{"compound": "CdCu2SiSe4", "space_group": "Pmn21, orthorhombic", "method": "r²SCAN+rVV10, Reuss's bound at 300 K", "Reuss bulk modulus at 300 K by r2SCAN [GPa]": 66.8}
{"compound": "Pt4LaB", "space_group": "P6/mmm, hexagonal", "method": "r²SCAN, Reuss's bound at 300 K", "Reuss bulk modulus at 300 K by r2SCAN [GPa]": 181.9}
{"compound": "beta-MoB", "method": "r²SCAN, Reuss's bound at 300 K", "Reuss bulk modulus at 300 K by r2SCAN [GPa]": 312.2, "lab value": "MoB (I41/amd): bulk modulus 311 GPa (powder, angle-dispersive X-ray diffraction in a diamond anvil cell)"}
{"compound": "boron subarsenide (B6As)", "method": "r²SCAN+rVV10, Reuss's bound at 300 K", "Reuss bulk modulus at 300 K by r2SCAN [GPa]": 185.5, "lab value": "bulk modulus 150 GPa (powder, 300 K, synchrotron X-ray diffraction in a diamond anvil cell)"}
{"compound": "WC-type HfS", "method": "r²SCAN, Reuss's bound at 300 K", "Reuss bulk modulus at 300 K by r2SCAN [GPa]": 154.6}
{"compound": "MgGaO(BO3)", "space_group": "Pnma", "method": "r²SCAN, Reuss's bound at 300 K", "Reuss bulk modulus at 300 K by r2SCAN [GPa]": 152.6}
{"compound": "Ga3Zn3Ti", "space_group": "R-3m, rhombohedral", "method": "r²SCAN, Reuss's bound at 300 K", "Reuss bulk modulus at 300 K by r2SCAN [GPa]": 85.0}
{"compound": "AlPtSc", "space_group": "Pnma, orthorhombic", "method": "r²SCAN, Reuss's bound at 300 K", "Reuss bulk modulus at 300 K by r2SCAN [GPa]": 128.8}
{"compound": "Ni2La3B2N3", "space_group": "I4/mmm, tetragonal", "method": "r²SCAN, Reuss's bound at 300 K", "Reuss bulk modulus at 300 K by r2SCAN [GPa]": 144.7}
{"compound": "RhSc3O", "space_group": "Cmcm, orthorhombic", "method": "r²SCAN, Reuss's bound at 300 K", "Reuss bulk modulus at 300 K by r2SCAN [GPa]": 117.3}
{"compound": "Ti3ScN4", "space_group": "R-3m, rhombohedral", "method": "r²SCAN, Reuss's bound at 300 K", "Reuss bulk modulus at 300 K by r2SCAN [GPa]": 262.6}